Computed values

Crystal & Space group & System & Functional & Result & expt. \\
\hline
Li$_{2}$TiSiO$_{5}$ & P4/nmm, tetragonal & gap: HSE06, wavelength: 589, thickness: 500 & an independent-particle absorption spectrum (r2SCAN, shifted to HSE06's gap) & Abbe number 43.7 & - \\
IrCuBe$_{2}$ & Fm$\bar{3}$m, cubic & - & DFT-r2SCAN & computed band gap 0.00 eV & - \\
Ti$_{2}$Pt$_{3}$ & I4$_{1}$/a, tetragonal & - & DFT-PBE & density 14.42 g/cm³; energy above competing phases 32 meV/atom; cohesive energy 6.35 eV/atom; states at Fermi level 0.56 per eV per atom & - \\
Cs$_{3}$Fe$_{2}$Br$_{9}$ & P6$_{3}$/mmc, hexagonal & - & r2SCAN+rVV10 & volume 32.4 Å³ per atom & volume 32.70 Å³/atom (299 K, diffraction) \\
LiAgAl2Te4 & I-42m & - & r2SCAN+rVV10 & density 4.75 g/cm³; energy above competing phases 24 meV/atom; cohesive energy 3.38 eV/atom & - \\
Na2PtAs2 & Cmcm & - & DFT-r2SCAN & volume 22.4 Å³ per atom & - \\
LaMg3N3 & P-31m & - & DFT-r2SCAN & density 4.11 g/cm³; cohesive energy 4.24 eV/atom & - \\
Mn$_{2}$AsO$_{6}$ & P1, triclinic & - & r2SCAN+U & formation energy -1.66 eV per atom & - \\
NbIrBe & Pnma, orthorhombic & - & DFT-r2SCAN & density 12.14 g/cm³; energy above competing phases 55 meV/atom; cohesive energy 6.37 eV/atom; states at Fermi level 0.56 per eV per atom & - \\
MnPdAs & P4/nmm, tetragonal & transition: Curie & PBE linear response, Monte Carlo & Curie temperature by linear response 445 K & MnPdAs (Fe2P type, P-62m): Curie temperature 230.6 K (zero-pressure value from quadratic fit to Tc versus pressure, ac magnetic permeability) \\
Sr2NiN2 & I4/mmm & - & DFT-r2SCAN & density 4.79 g/cm³; energy above competing phases -75 meV/atom; cohesive energy 4.29 eV/atom & - \\
KPbCl5 & I4mm & - & DFT-r2SCAN & net magnetic moment 0.00 μB per atom & - \\
Ti$_{3}$Zn$_{2}$ & I4/mmm, tetragonal & - & DFT-PBE & density 5.69 g/cm³; energy above competing phases -7 meV/atom; cohesive energy 3.79 eV/atom; states at Fermi level 0.85 per eV per atom & - \\
BaBi2F8 & Imm2 & - & DFT-PBE & net magnetic moment 0.00 μB per atom & - \\
KIn$_{3}$Br$_{4}$ & R3m, rhombohedral & - & DFT-HSE06 & computed least direct gap 2.25 eV & - \\
ZrW$_{14}$Al & Pm$\bar{3}$m, cubic & spin-unpolarized & DFT-PBE & density 17.13 g/cm³; cohesive energy 7.86 eV/atom; states at Fermi level 0.86 per eV per atom & - \\
NaLiAl$_{2}$Se$_{4}$ & Pm, monoclinic & - & HSEsol & formation energy -1.17 eV per atom & - \\
CrV$_{2}$Cl$_{6}$ & Pc, monoclinic & - & r2SCAN+U+rVV10 & density 3.13 g/cm³; energy above competing phases 65 meV/atom & - \\
LiMn$_{2}$P$_{2}$ & I4/mmm, tetragonal & - & DFT-r2SCAN & formation energy -0.59 eV per atom & - \\
KBaLu$_{3}$O$_{6}$ & C2, monoclinic & - & DFT-r2SCAN & formation energy -3.32 eV per atom & - \\
Ti$_{3}$AlO & Pm$\bar{3}$m, cubic & - & DFT-r2SCAN & net magnetic moment 0.28 μB per atom & - \\
Cs$_{3}$TlTeS & Pmn2$_{1}$, orthorhombic & - & optB86b-vdW & formation energy -0.95 eV per atom & - \\
Dy$_{3}$ScS$_{6}$ & R$\bar{3}$, rhombohedral & - & DFT-r2SCAN & density 4.81 g/cm³ & - \\
NaTaN$_{2}$ & R$\bar{3}$m, rhombohedral & - & r2SCANh & net magnetic moment 0.00 μB per atom & - \\
CdFe2F6 & C2/m & - & DFT-PBE & net magnetic moment 0.00 μB per atom & - \\
YScSb & P4/nmm, tetragonal & - & r2SCAN+rVV10 & formation energy -1.03 eV per atom & - \\
Sr$_{2}$AlRuO$_{6}$ & I4/mmm, tetragonal & - & DFT-r2SCAN & density 5.81 g/cm³; cohesive energy 5.66 eV/atom & - \\
K$_{5}$AgBi$_{2}$ & P6$_{3}$/mmc, hexagonal & - & DFT-r2SCAN & formation energy -0.46 eV per atom & - \\
SrNiAs & P6$_{3}$/mmc, hexagonal & - & DFT-r2SCAN & computed band gap 0.00 eV & - \\
Zr3Te2S2Cl4 & P2 & - & HSEsol & formation energy -1.64 eV per atom & - \\
Fe$_{2}$Co$_{3}$RuGe$_{2}$ & P$\bar{4}$m2, tetragonal & - & DFT-r2SCAN & formation energy -0.19 eV per atom & - \\
rutile IrO$_{2}$ & - & - & r2SCAN+rVV10 & density 11.78 g/cm³; energy above competing phases -245 meV/atom; cohesive energy 5.42 eV/atom; states at Fermi level 0.46 per eV per atom & density 11.7 g/cm³ (tetragonal, 298 K), cohesive energy 4.6736 eV per atom (tetragonal, 0 K) \\